First-principles data

When Pt3SSe3Te2 in Cm is calculated with mBEEF (remark: doubtful: it includes the strain energy of another functional's geometry), the formation energy per atom is -0.36 eV per atom.
We ran r2SCAN on Cu3AgTiTe4 in I222 (-1.6% biaxial strain in the (001) plane) and found that its E(ε) − E(0) is 3.140 meV per atom and its average in-plane stress (tensile positive) is -1.196 GPa.
We ran HSE06 on Ni2RuTaO6 in R3 (remark: doubtful) and found that its calculated energy band gap is 1.84 eV.
In the lab, TaB2 (P6/mmm) shows a bulk modulus of 336.3 GPa (AlB2-type hexagonal, powder, equation of state from high-pressure X-ray diffraction). We ran PBEsol on AlB2-type TaB2 in P6/mmm and found that its bulk modulus B_0 is 320 GPa.